Simulation summary

We ran PBEsol on Al5As2Sb3 (space group I-4m2) (+1.5% equibiaxial strain in (001), other strain components zero) (remark: without LO-TO splitting) and found that its ω_max(Γ) is 340 cm-1.

When Li8GeO6 (space group R-3) is calculated with SevenNet-0+D3(BJ) (machine-learned potential) (remark: without LO-TO splitting), the ω_max(Γ) is 667 cm-1.

When Zn2Ni2SbAs (space group P4mm) (uniaxial strain ε = -0.5% along [001]) is calculated with PBEsol (remark: without LO-TO splitting), the ω_max(Γ) is 237 cm-1.

We ran MACE-MPA-0 (machine-learned potential) on ZnCaO2 (space group R-3m) (remark: without LO-TO splitting) and found that its ω_max(Γ) is 466 cm-1.

We ran LDA on a sheet of MoS2 (remark: without LO-TO splitting) and found that its ω_max(Γ) is 477 cm-1.

When GaAl2B2N5 (space group R3m) is calculated with PET-OMat-S (machine-learned potential) (remark: without LO-TO splitting), the ω_max(Γ) is 1149 cm-1.

We ran PET-OMat-S (machine-learned potential) on Al2NiRh (space group P4/mmm) (remark: without LO-TO splitting) and found that its ω_max(Γ) is 386 cm-1.

When titanium nitride ((110)-plane biaxial strain: +1.5%) is calculated with PBE (remark: without LO-TO splitting), the ω_max(Γ) is 497 cm-1.

When SnSi3 (space group P-4m2) (in the Si3Ge lattice) is calculated with GFN1-xTB (tight binding) (remark: without LO-TO splitting), the ω_max(Γ) is 521 cm-1.

When Ti (space group P6/mmm) (at 4 GPa) is calculated with rev-vdW-DF2 (remark: without LO-TO splitting), the ω_max(Γ) is 223 cm-1.

When Y2PCl3 (space group P4/mmm) is calculated with MACE-MPA-0 (machine-learned potential) (remark: without LO-TO splitting), the ω_max(Γ) is 244 cm-1.

Measurements on InSe (P63/mmc) find a highest zone-centre phonon of 227 cm⁻¹ (micro-Raman at room temperature). We ran r2SCAN+D4 on β-indium monoselenide (remark: without LO-TO splitting) and found that its ω_max(Γ) is 227 cm-1.

When Mg2Sn (Fm-3m) is measured, the highest zone-centre phonon is 221 cm⁻¹ (antifluorite, ceramic, 300 K, Raman spectroscopy). We ran MACE-MPA-0 (machine-learned potential) on cubic magnesium stannide (remark: without LO-TO splitting) and found that its ω_max(Γ) is 199 cm-1.

When cubic Laves phase Au2Na is calculated with PET-MAD-S 1.6 (machine-learned potential) (remark: without LO-TO splitting), the ω_max(Γ) is 198 cm-1.

We ran PBE on Ti2CuLaO6 (space group P4/mmm) (remark: without LO-TO splitting) and found that its ω_max(Γ) is 746 cm-1.

We ran optB88-vdW on lithium aluminum selenide (space group R-3m) (remark: without LO-TO splitting) and found that its ω_max(Γ) is 403 cm-1.

When Zr3Si3N8 (space group R3) is calculated with PET-MAD-S 1.6 (machine-learned potential) (remark: without LO-TO splitting), the ω_max(Γ) is 911 cm-1.

When SrGeN2 (space group P4/nmm) is calculated with AM05 (remark: without LO-TO splitting), the ω_max(Γ) is 731 cm-1.

When Pt3NiSi4 (space group I4mm) is calculated with MACE-MPA-0 (machine-learned potential) (remark: without LO-TO splitting), the ω_max(Γ) is 372 cm-1.

We ran MACE-MPA-0 (machine-learned potential) on VTaSe5 (space group Pm) (remark: without LO-TO splitting) and found that its ω_max(Γ) is 256 cm-1.

When Mn3Co6Ga2Sn (space group P-3m1) is calculated with MACE-MPA-0 (machine-learned potential) (remark: without LO-TO splitting), the ω_max(Γ) is 245 cm-1.

We ran PBE on Cd2SSe (space group R3m) (remark: without LO-TO splitting) and found that its ω_max(Γ) is 276 cm-1.

When In4SbP3 (space group P-43m) ((001)-plane biaxial strain: +1.6%) is calculated with LDA (remark: without LO-TO splitting), the ω_max(Γ) is 299 cm-1.

When unstrained AlSb (F-43m) is measured, the highest zone-centre phonon is 319 cm⁻¹ (infrared reststrahlen reflectivity). When AlSb (space group Cmcm) (+3% uniaxial strain along [010]) is calculated with PBE (remark: without LO-TO splitting), the ω_max(Γ) is 239 cm-1.

When Pb2Cs2Cl3Br3 (space group Pmmm) is calculated with PBEsol (remark: without LO-TO splitting), the ω_max(Γ) is 212 cm-1.

We ran CHGNet 0.3.0 (machine-learned potential) on MoTiHf2O8 (space group Cm) (remark: without LO-TO splitting) and found that its ω_max(Γ) is 780 cm-1.

When BiLi4H4 (space group I4/m) is calculated with PET-OMat-S (machine-learned potential) (remark: doubtful: it relaxed to a cell whose proportions differ from the given one's by over 8%; without LO-TO splitting), the ω_max(Γ) is 1213 cm-1.

We ran PBEsol on Cr2SSe (space group P3m1) (remark: without LO-TO splitting) and found that its ω_max(Γ) is 309 cm-1.

Experimentally, GeTe (rhombohedral, R3m) at ambient pressure has a highest zone-centre phonon of 122 cm⁻¹ (A1 mode, Raman). We ran r²SCAN on alpha-GeTe (space group R3m) (at 1.5 GPa) (remark: without LO-TO splitting) and found that its ω_max(Γ) is 150 cm-1.

When HInO2 (space group Pmn21) (-2.4% biaxial strain in the (001) plane) is calculated with PBE (remark: without LO-TO splitting), the ω_max(Γ) is 2189 cm-1.

In experiments on PbTiO3 (P4mm), the highest zone-centre phonon is 794 cm⁻¹ (tetragonal, single crystal, A1(LO3) mode, Raman). We ran vdW-DF on tetragonal perovskite lead titanate (remark: doubtful: it relaxed to a cell whose proportions differ from the given one's by over 8%; without LO-TO splitting) and found that its ω_max(Γ) is 738 cm-1.

When HgCaGeSe3 (space group P-6) is calculated with PBE (remark: without LO-TO splitting), the ω_max(Γ) is 297 cm-1.